Simulation summary

crystal, symmetry, case, theory, volume per atom [Å^3/atom], experiment
alpha-Sn, "Fd-3m, cubic", -0.8% uniaxial strain along [110], PET-OMAD-S (machine-learned potential), 34.7, unstrained Sn (Fd-3m): volume 34.19 Å³/atom (diffraction)
MgSnO2, R3m, -, PBEsol, 14.9, -
ZrTaSi, Ima2, -, PBE, 17.7, -
inverse perovskite Sc3InN, -, -, r²SCAN, 17.7, volume 17.60 Å³/atom (diffraction)
rock-salt KBr, Fm-3m, -, PBEsol, 35.2, volume 35.94 Å³/atom (diffraction)
tetragonal InAlSb2, "P-4m2, tetragonal", -, PBEsol, 31.8, -
cubic Hf, "Fm-3m, cubic", -, PBE, 22.6, Hf (P63/mmc): volume 22.38 Å³/atom (diffraction)
tetragonal TiTaW2, "P4/mmm, tetragonal", -, PET-OMat-S (machine-learned potential), 16.6, -
hcp Mg, -, at 4 GPa, r²SCAN, 20.7, Mg (P63/mmc) at ambient pressure: volume 23.24 Å³/atom (diffraction)
hexagonal LiO, P63/mmc, -3% biaxial strain in the (11-20) plane, PET-OMat-S (machine-learned potential), 7.9, unstrained LiO (P63/mmc): volume 8.37 Å³/atom (diffraction)
orthorhombic Ti2NbVN4, "Cmmm, orthorhombic", -, PBEsol, 9.4, -
cubic Ba2MgWS6, "Fm-3m, cubic", -, PET-MAD-S 1.6 (machine-learned potential), 23.1, -